DFT results

crystal, space group, system, observed, functional, remark, formation energy [eV per atom]
Al3GaAs3Sb, Pm, -, -, DFT (r2SCAN), -, -0.5
rhombohedral Cd2SnSiO6, R3, -, -, r2SCAN+D3(BJ), doubtful: it includes the strain energy of another functional's geometry, -1.9
monoclinic NbW2S6, Cm, -, -, MACE-MPA-0 (machine-learned potential), doubtful: it includes the strain energy of another functional's geometry, -0.9
tetragonal TaNbC2, P4/mmm, -, -, MACE-MPA-0 (machine-learned potential), -, -0.6
cubic KIn2Ga, F-43m, -, -, RPBE, -, 0.0
monoclinic MoSe2 (molybdenum diselenide), P21/m, -, "MoSe2 (P63/mmc): formation enthalpy = -234.4 kJ/mol, or -0.8098 eV/atom (298 K, fluorine combustion calorimetry)", SevenNet-0+D3(BJ) (machine-learned potential), doubtful, -0.7
MgZnO2, P3m1, -, -, PBEsol+D3(BJ), -, -2.2
monoclinic GeSn3O8, P2/m, -, -, DFT (PBEsol), -, -1.7
trigonal Si3Ge, P3m1, -, -, DFT (PBE), -, 0.0
tetragonal YBiSbO4Br, I4/mmm, -, -, DFT (r2SCAN), -, -2.2
monoclinic TiNbCN, C2/m, -, -, DFT (r2SCAN), -, -1.3
BaSrZr2O6, I-42m, -, -, DFT (PBE), -, -3.3
ZrO2, P42/nmc, -, "ZrO2 (baddeleyite, P21/c): formation enthalpy = -262.7 kcal/mol, or -3.797 eV/atom", DFT (PBEsol), -, -3.5
Sr2CaHg3, P-3m1, -, -, DFT (r2SCAN), doubtful: it includes the strain energy of another functional's geometry, -0.6
AuCu3-type YSn3, Pm-3m, -, "formation enthalpy = -209.2 kJ/mol, or -0.5421 eV/atom (calorimetry)", DFT (PBEsol), -, -0.5
tetragonal Ni2HgSi, P4/mmm, -, -, DFT (PBE), -, -0.2
tetragonal FePtNi6, P4/mmm, -, -, DFT (PBEsol), -, -0.1
monoclinic RuMoIr2Si8, P2/m, -, -, DFT (PBEsol), -, -0.3
La3CuGeSe7, P63, -, -, SCAN, doubtful: it includes the strain energy of another functional's geometry, -1.6
monoclinic ZnAl2Se2Te2, C2, -, -, rSCAN, doubtful: it includes the strain energy of another functional's geometry, -0.8
monoclinic InGa2Al3P6, Cm, -, -, DFT (PBE), doubtful: it includes the strain energy of another functional's geometry, -0.5
tetragonal HfTiSiGeO8, I-4m2, -, -, WC, -, -2.9
SbI3Cl3F5, P1, -, -, SevenNet-l3i5 (machine-learned potential), doubtful: it includes the strain energy of another functional's geometry, -1.2
tetragonal HfTiN2, P4/mmm, -, -, DFT (PBEsol), doubtful: it includes the strain energy of another functional's geometry, -1.9
orthorhombic NiSb2 (nickel diantimonide), Pnnm, -, formation enthalpy = -74.1 kJ/mol (ε), MACE-MPA-0 (machine-learned potential), -, -0.2
VPt3Se8, P-3m1, -, -, PBE+D3(BJ), -, -0.4
rhombohedral Li2Sc2Te3Se, R3m, -, -, revPBE, -, -1.1
monoclinic BaSr2Co3O6, C2, -, -, DFT (PBE), doubtful: it includes the strain energy of another functional's geometry, -1.7
Ge4Se3S, Pm, -, -, rev-vdW-DF2, -, -0.3
tetragonal HgInGaTe4, I-4, -, -, SCAN, -, -0.3
MoW3Te8, -, ultrathin sheet, -, DFT (PBE), doubtful, -0.1
monoclinic Ti2TaNbO8, Pm, -, -, DFT (PBE), doubtful: it includes the strain energy of another functional's geometry, -2.8